Simulation summary

formula, space group, case, experiment, functional, remark, calculated smallest direct gap [eV]
Zr2N2O, "I4/mmm, tetragonal", at 4.5 GPa, -, GW (G0W0@PBEsol), -, 3.033
Al2SbAs, "P-4m2, tetragonal", -, -, PBE0, -, 1.966
AgBiPCl, Pmn21, -0.75% uniaxial strain along [100], -, PBE0, -, 1.606
stishovite (SiO2), "P42/mnm, tetragonal", -, "optical gap = 8.75 eV (single crystal, 290 K, optical absorption threshold)", DFT (r2SCAN), -, 6.353
Ge5Si7, "P3m1, trigonal", -, -, hybrid DFT (HSE06), -, 0.988
SnOS, P213, -, -, PW91, doubtful: the gap is so narrow that the bands may be crossed or inverted, 0.212
AlGa2BN4, "Cm, monoclinic", at 5 GPa, -, HSE06@PBE, -, 4.314
ZrSi5N8, "Pm, monoclinic", -, -, HSE06@PBE, -, 4.157
Na6PbWO8, "P2, monoclinic", -, -, hybrid DFT (HSE06), -, 3.243
Sb2SeTe2, -, "sheet, +0.75% uniaxial strain along a shortest lattice vector", -, PBE0@PBE, -, 1.691
GaAl5P3As3, "P3m1, trigonal", at 2 GPa, -, r²SCANh, -, 2.627
W3MoS7Se, P3m1, +2% biaxial strain in the (0001) plane, -, HSE06@PBE, -, 1.339
K2TeOF4, Cmcm, at 10 GPa, -, HSE06@PBE, -, 6.300
ScTaO4, Cmmm, on the lattice of YTaO4, -, r²SCAN0, -, 5.115
K2BrCl, P4/mmm, -, -, PBE0@PBE, -, 6.460
Al3V3N8, "R-3m, rhombohedral", -4.5% biaxial strain in the (0001) plane, -, hybrid DFT (HSE06), "doubtful: the step to a band edge, which was taken from another method's bands, may not hold here", 1.056
rock-salt PbSe, "Fm-3m, cubic", -1% biaxial strain in the (001) plane, "unstrained PbSe (rocksalt, Fm-3m): smallest direct gap = 0.29 eV (300 K, direct)", revTPSS, -, 0.290
GeSi3, "P2/m, monoclinic", -1.6% biaxial strain in the (100) plane, -, DFT-PBEsol, doubtful: the gap is so narrow that the bands may be crossed or inverted, 0.287
NaAgClBr, R3m, -, -, DFT-PBE, -, 2.286
GeY2Sb2Te7, "P3m1, trigonal", -, -, rev-vdW-DF2, -, 0.597
Ge2Sc2Te5, "P-3m1, trigonal", -1.2% biaxial strain in the (0001) plane, -, GLLB-SC, -, 1.295
CdZn3S2Se2, "P3m1, trigonal", +1.2% uniaxial strain along [1-100], -, DFT-PBE, -, 0.694
rutile GeO2, P42/mnm, +2% uniaxial strain along [100], "unstrained GeO2 (rutile, P42/mnm): band gap = 4.68 eV", mBJ, -, 3.505
BaSrZn2O2S2, "Amm2, orthorhombic", -2.25% biaxial strain in the (001) plane, -, PBE+D3(BJ), -, 2.524
ZrTiO4, P-4m2, -, "ZrTiO4 (alloy, Pbcn): band gap = 3.65 eV (diffuse reflectance at room temperature)", GW (G0W0@LDA), -, 3.922
HfZrO4, "P-4m2, tetragonal", -, -, GW (G0W0@PBE), -, 5.996
TlI, "Cmcm, orthorhombic", -, band gap = 2.79 eV, optB88-vdW, -, 2.118
wurtzite AlN, P63mc, +1% biaxial strain in the (10-10) plane, "unstrained AlN (2H, P63mc): band gap = 6.2 eV (direct)", GW (G0W0@PBE), -, 5.513
NaKCl2, "R-3m, rhombohedral", -, -, PBE+D3(BJ), -, 5.099
ScInGa2N4, "Pm, monoclinic", +4.5% uniaxial strain along [100], -, DFT-PBE, -, 1.213
perovskite MgGeO3, Pnma, -, "MgGeO3 (Pbca): optical gap = 5.68 eV (polycrystal, 295 K, diffuse reflectance)", DFT (LDA), -, 3.087
tetragonal BaO2, I4/mmm, -1% uniaxial strain along [100], -, optB88-vdW, -, 2.472